DFT-r2SCAN predicts that VTa3C4 (R-3m) has a maximum local magnetic moment of 0.66 μB, a μ_0M of 0.00 T, a Fermi-level spin polarization magnitude of 0.00 % and a magnetic energy difference ΔE = E_other − E_FM (lowest-energy other order) of -23 meV per magnetic atom.
r²SCAN+U predicts that Ni4Nd8O17 (I41/amd) (remark: 4f moments left out; the magnetic order is undecided) has a maximum local magnetic moment of 1.41 μB, a μ_0M of 0.19 T, a Fermi-level spin polarization magnitude of 100 % and a magnetic energy difference ΔE = E_other − E_FM (lowest-energy other order) of 0.0 meV per magnetic atom.
r²SCAN+rVV10 gives SnLa3Sb4S12 (P1) (remark: the magnetic order is undecided) a maximum local magnetic moment of 0.15 μB and a μ_0M of 0.02 T.
DFT-r2SCAN gives ThCo2NaN2 (P42/nnm) a maximum local magnetic moment of 1.54 μB, a μ_0M of 0.39 T, a Fermi-level spin polarization magnitude of 99 % and a magnetic energy difference ΔE = E_other − E_FM (lowest-energy other order) of 35.4 meV per magnetic atom.
DFT-r2SCAN gives V8S7 (Pm) a maximum local magnetic moment of 2.17 μB and a μ_0M of 0.00 T.
r²SCAN+U predicts that KLuCu3Ni3P8O28 (P2) has a maximum local magnetic moment of 1.74 μB, a μ_0M of 0.00 T and a magnetic energy difference ΔE = E_other − E_FM (lowest-energy other order) of -7 meV per magnetic atom.
DFT-r2SCAN predicts that Co5FeGe2 (P4/mmm) has a maximum local magnetic moment of 3.04 μB, a μ_0M of 1.29 T, a Fermi-level spin polarization magnitude of 13 % and a magnetic energy difference ΔE = E_other − E_FM (lowest-energy other order) of 78 meV per magnetic atom.
DFT-HSE06 predicts that hausmannite (Mn3O4) has a maximum local magnetic moment of 4.05 μB, a μ_0M of 0.00 T and a magnetic energy difference ΔE = E_other − E_FM (lowest-energy other order) of -63 meV per magnetic atom. When Mn3O4 (I41/amd) is measured, the ordered moment is 4.65 μB (for Mn, the largest, on the Mn²⁺ site, at 4.2 K, by neutron diffraction) and the saturation magnetisation is 0.274 T (body-centred tetragonal, 0 K).
r²SCAN+rVV10 predicts that Nb2TiS6 (P-3m1) has a maximum local magnetic moment of 0.42 μB, a μ_0M of 0.00 T, a Fermi-level spin polarization magnitude of 0.00 % and a magnetic energy difference ΔE = E_other − E_FM (lowest-energy other order) of -7 meV per magnetic atom.
r²SCAN+rVV10 predicts that Cs2MnSe2 (Pccm) has a maximum local magnetic moment of 4.19 μB, a μ_0M of 0.00 T and a magnetic energy difference ΔE = E_other − E_FM (lowest-energy other order) of -128 meV per magnetic atom.
r²SCAN+U+rVV10 predicts that ReFeO5 (C2/c) has a maximum local magnetic moment of 3.67 μB, a μ_0M of 0.00 T and a magnetic energy difference ΔE = E_other − E_FM (lowest-energy other order) of -232 meV per magnetic atom.
DFT-r2SCAN gives Sr15Co2Sc2Ti6O35 (P-1) (remark: the magnetic order is undecided) a maximum local magnetic moment of 1.41 μB, a μ_0M of 0.06 T and a magnetic energy difference ΔE = E_other − E_FM (lowest-energy other order) of 0.0 meV per magnetic atom.
DFT-r2SCAN predicts that TiGdNaO4 (P-421m) has a maximum local magnetic moment of 6.83 μB, a μ_0M of 0.00 T and a magnetic energy difference ΔE = E_other − E_FM (lowest-energy other order) of -2.4 meV per magnetic atom.
r²SCAN0 gives MnAl7Nb8O31F (Pm) (remark: the magnetic order is undecided) a maximum local magnetic moment of 4.12 μB and a μ_0M of 0.10 T.
DFT-r2SCAN gives Ti4CN6 (Immm) (remark: the magnetic order is undecided) a maximum local magnetic moment of 0.21 μB, a μ_0M of 0.06 T, a Fermi-level spin polarization magnitude of 2 % and a magnetic energy difference ΔE = E_other − E_FM (lowest-energy other order) of -1 meV per magnetic atom.
DFT-r2SCAN gives FePtSi (Pnma) a maximum local magnetic moment of 2.64 μB, a μ_0M of 0.00 T, a Fermi-level spin polarization magnitude of 0.00 % and a magnetic energy difference ΔE = E_other − E_FM (lowest-energy other order) of -17.2 meV per magnetic atom.